compound  space group  case  observed  method  remark  result
cubic BAs  -  -  band gap = 1.82 eV (cubic (zinc blende), single crystal, 300 K, UV-visible absorption)  HSE06  -  theoretical band gap 1.87 eV
InCdPSe  R3m  -  -  HISS  -  theoretical band gap 1.78 eV
ScPO₄  Cmmm  -  -  AK13  -  mean electron mass 0.67 m_e
Ti₄CO  P2/m  -  -  WC  -  density of states within about 0.2 eV of the Fermi level 0.971 states/eV per atom
Au₂HPS₄  P1  -  -  r2SCAN  -  volume 24.0 Å³/atom
HfMg5  Cmmm  -  -  PET-MAD-S 1.6 (machine-learned potential)  -  bulk modulus 48 GPa
Ge₃S₃Se₂Te  P3m1  -  -  optPBE-vdW  -  energy of formation -0.16 eV/atom
LaBN₂  R3̄m  -  -  M08-HX  -  theoretical smallest direct gap 6.556 eV
Ca3SeC3  P-6m2  -2.25% uniaxial strain along [0001], other dimensions held  -  SG4  -  energy relative to the unstrained cell 4.028 meV/atom; uniaxial stress, positive in tension -2.995 GPa
Fe₂GdSi₂  I4/mmm  -  -  SevenNet-l3i5 (machine-learned potential)  -  lowest optical phonon at the zone centre (negative if imaginary) 109.8 cm⁻¹
MgSbO₃  R3̄  on the lattice of MgBiO3  -  HSE06  -  theoretical band gap 2.50 eV
Hg₄Se₂STe  Amm2  -  -  HSE12s  -  energy of mixing from Hg4S3Te and Hg4Se3Te in the Amm2 structure 4.949 meV/atom
TiWSiGe  Pmm2  -  -  PBEsol  -  lowest optical phonon at the zone centre (negative if imaginary) 92.41 cm⁻¹; electron-phonon coupling constant λ 0.367; electrons' mean free path at 300 K 6.377 nm
PdS₂Cl₆  P1̄  at 1 GPa  -  HSE06+D3  without LO-TO splitting  top optical phonon 529 cm-1
TaNaF₆  P4₂/mcm  -  -  mBEEF  -  energy of formation -3.38 eV/atom
ZnRh₂Ba₂  R3̄m  -2.4% biaxial strain in the (0001) plane, other dimensions held  -  PBEsol  doubtful: the cells may differ in a second way, such as a distortion that only some of them made, so their differences needn't come from the stated change  density of states within about 0.2 eV of the Fermi level 0.797 states/eV per atom; mean in-plane stress, positive in tension -1.143 GPa
Zn₄PbTe₂Se₃  Cm  -  -  r2SCAN  -  volume 27.4 Å³/atom
Hg₃MgSSe₂Te  Cm  +1.2% biaxial strain in the (100) plane  -  r2SCAN  -  longest distance from Te to its first shell of neighbours 2.821 Å; strain normal to the (100) plane -1.063 %
Li₂RbCsTe₂  P4mm  -  -  PBEsol  without LO-TO splitting  top optical phonon 315 cm-1
Cu2ZnGeTe4  I-42m  -  -  HSE06  -  volume 27.5 Å³/atom
Sn₃Si₅GeC₃  Cm  -  -  HSE06  -  theoretical band gap 0.23 eV
PbCdSe₂  P4/mmm  -  -  SCAN+rVV10  -  theoretical band gap 0.00 eV
Hf₅S₃Se₅Te₂  P3m1  -  -  LDA  doubtful: it includes the strain energy of another functional's geometry  energy of formation -1.31 eV/atom
In₄AsBi₃  P4̄3m  on the lattice of Ga4AsBi3  -  SevenNet-0 (machine-learned potential)  without LO-TO splitting  top optical phonon 225 cm-1
Ti2GaN  R-3m  +1.5% shear strain between [1-100] and [0001]  -  PET-OMat-S (machine-learned potential)  without LO-TO splitting  top optical phonon 600 cm-1
ZnAu₂SiS₄  Pmn2₁  -  -  HSE06  -  longest distance from S to its first shell of neighbours 2.551 Å
IrTaGe  F4̄3m  -1% biaxial strain in the (110) plane  -  HISS  -  theoretical smallest direct gap 2.858 eV
NiMnO₂  Cmmm  at 4 GPa  -  HSE06  -  volume 9.9 Å³/atom
Ga₃AlZn₄Ca₂  C222  -  -  PBEsol  -  density 5.206 g/cm³; mean distance to the nearest neighbour 2.621 Å; lattice constant a 5.742 Å; lattice constant b 11.17 Å; lattice constant c 5.747 Å; mean distance from Al to its 8 nearest neighbours 2.725 Å
Ga₂InSb₃  I4̄m2  -  -  PET-OMAD-S (machine-learned potential)  without LO-TO splitting  top optical phonon 206 cm-1
GaNbBr₆  R3̄  -  -  TM  -  volume 29.5 Å³/atom
TaZrO₄F  P222₁  -  -  HSE06  -  theoretical band gap 4.82 eV